Ti3TaIn2 (space group P4/mmm) | r2SCAN+SOC | density of states within about 0.2 eV of the Fermi level 0.635 states/eV per atom
Ca2NbN3 (space group C2/c) | HSEsol | volume 15.0 Å³/atom
Ag2CuPS4 (space group I-4) | PBEsol | formation energy -0.24 eV/atom
KNaLi2Be4P4 (space group C2/m) | PET-OMAD-S+D3(BJ) (machine-learned potential) | formation energy -0.49 eV/atom
rocksalt InSe (space group Fm-3m), +1% uniaxial deformation along [001] | r2SCAN | volume 25.2 Å³/atom
MgInZr8Ag2 (space group I4/mmm) | r2SCAN-L | density of states within about 0.4 eV of the Fermi level 0.879 states/eV per atom
LuSbI6 (space group C2) | LDA | hole mass (harmonic mean over directions) 0.920 m_e
Ba4RhAsCl2 (space group P2/m) | r2SCAN (remark: doubtful) | hole mass (harmonic mean over directions) 1.324 m_e
In2GaAlP4 (space group Cm), -3.6% biaxial strain in the (100) plane, other dimensions held | GFN1-xTB (tight binding) | energy relative to the unstrained cell 34.89 meV/atom | mean in-plane stress, positive in tension -7.063 GPa
Cd3Zn2SeTe4 (space group R3m) | r2SCAN (remark: without LO-TO splitting) | highest zone-center phonon frequency 193 cm-1
HfIrAg2 (space group P4/mmm) | PBEsol | lowest optical phonon at the zone centre (negative if imaginary) 87.15 cm⁻¹
Sr2AuO4 (space group I4/mmm) | WC | density of states within about 0.2 eV of the Fermi level 0.080 states/eV per atom
Hg2Zn4TeSSe4 (space group C2), +1.2% [100]/[010] shear strain | Stillinger-Weber (force field) (remark: without LO-TO splitting) | highest zone-center phonon frequency 410 cm-1
TiO2 (space group Pnma) | PBEsol | calculated smallest direct gap 2.502 eV; vs lab value: TiO2 (anatase, I41/amd): smallest direct gap 3.5 eV
HfTiSe2Te2 (space group P3m1), (0001) biaxial strain, ε = -1% | r2SCAN | density of states within about 0.2 eV of the Fermi level 0.277 states/eV per atom
Ti2Zr2BiSb (space group Cmcm) | r2SCAN (remark: doubtful: the cell and its end members may not have kept one structure) | energy of mixing from TiZrBi and TiZrSb in the I4/mmm structure 4.968 meV/atom
Zn4S2SeTe (space group Amm2) | PBEsol (remark: doubtful) | mean electronic relative permittivity 7.303 | long-wavelength refractive index (mean over directions) 2.702
Ba3SrGa4Si4 (space group P-6m2), -1.5% uniaxial deformation along [0001] | PBEsol | lattice constant c 4.872 Å | density 4.938 g/cm³ | mean distance to the nearest neighbour 2.764 Å | mean transverse strain 0.262 %
GaPOS3 (space group P1) | LDA | formation energy -0.95 eV/atom
Ti4Cr (space group I4/m), (001) biaxial strain, ε = +1.5% | BLYP | density of states within about 0.2 eV of the Fermi level 1.460 states/eV per atom | energy relative to the unstrained cell 4.290 meV/atom | mean in-plane stress, positive in tension 2.726 GPa
NaAlSnSe4 (space group I-4) | AM05 | mean electron effective mass 0.33 m_e
Cu2ZnSnSe3S (space group Cm) | mBEEF | density of states within about 0.4 eV of the Fermi level 0.183 states/eV per atom
Cu3Au-type CrPt3, biaxially strained by +1.5% in the (001) plane, cell otherwise fixed | r2SCAN+SOC | net magnetic moment 0.76 μB/atom; vs lab value: unstrained Cr0.25Pt0.75 (Pm-3m): saturation moment per atom 0.63 μB (spontaneous magnetization)
Mg2BeTe3 (space group Cc) | PBEsol | transverse speed of sound in a polycrystal 2.023 km/s | elastic Debye temperature 219.4 K